BiNbO4 (Pnna): theory against experiment

### Static dielectric constant
| source | value | notes |
|---|---|---|
| DFT-HSE06 | 49.2 | calculated |
| DFT-r2SCAN | 66.3 | calculated |
| PBE0 | 49.2 | calculated |
| BLYP | 42.2 | calculated |
| revPBE | 44.9 | calculated |
| DFT-PBE | 51.7 | calculated |
| B3LYP | 40.7 | calculated |
| RPBE | 42.3 | calculated |
| experiment | 41.5 | ceramic, microwave, with 0.4 wt% B2O3 sintering aid, sintered 960 C |
| experiment | 41 | ceramic, sintered at 920 C with ZnO-B2O3 aid, microwave frequency |
| experiment | 42 | with 0.75 wt% of V₂O₅ added, by microwave dielectric measurement, on a polycrystal over 94% dense |
| experiment | 42.7 | ceramic, microwave, with 0.8 wt% V2O5 sintering aid, sintered 960 C |

### Volume
| source | value | notes |
|---|---|---|
| HSEsol | 13.54 Å³/atom | calculated |
| SevenNet-l3i5 (machine-learned potential) | 14.66 Å³/atom | calculated |
| PBE0 | 13.97 Å³/atom | calculated |
| r2SCANh | 13.89 Å³/atom | calculated |
| MACE-MPA-0+D3(BJ) (machine-learned potential) | 14.22 Å³/atom | calculated |
| RPBE | 15.17 Å³/atom | calculated |
| DFT-PBEsol | 13.81 Å³/atom | calculated |
| DFT-r2SCAN | 14 Å³/atom | calculated |
| r2SCAN+D3 | 13.79 Å³/atom | calculated |
| DFT-PBE | 14.5 Å³/atom | calculated |
| DFT-HSE06 | 13.98 Å³/atom | calculated |
| DFT (LDA) | 13.37 Å³/atom | calculated |
| BLYP | 15.15 Å³/atom | calculated |
| PBE+D3 | 14.01 Å³/atom | calculated |
| experiment | 13.83 Å³/atom | diffraction |

### Highest zone-center phonon (calculated without LO-TO splitting)
| source | value | notes |
|---|---|---|
| r2SCANh | 902 cm⁻¹ | calculated |
| DFT-r2SCAN | 882 cm⁻¹ | calculated |
| DFT-HSE06 | 907 cm⁻¹ | calculated |
| experiment | 894 cm⁻¹ | powder, Raman scattering at room temperature |

### Band gap
| source | value | notes |
|---|---|---|
| DD-RSH-CAM with spin-orbit coupling | 4.75 eV | calculated |
| DFT-HSE06 | 4.35 eV | calculated |
| DFT-PBE | 3.05 eV | calculated |
| DFT-PBEsol | 2.97 eV | calculated |
| HSE06+D3 | 4.32 eV | calculated |
| PBE0 | 5.15 eV | calculated |
| WC | 2.84 eV | calculated |
| optB88-vdW | 3.03 eV | calculated |
| r2SCAN+D3 | 3.47 eV | calculated |
| revPBE+D3 | 3.07 eV | calculated |
| mBJ | 3.78 eV | calculated |
| GW (G₀W₀@r2SCAN) | 4.51 eV | calculated |
| DFT (LDA) | 2.95 eV | calculated |
| an optimally tuned hybrid with spin-orbit coupling | 4.39 eV | calculated |
| experiment | 3.08 eV | powder, diffuse reflectance |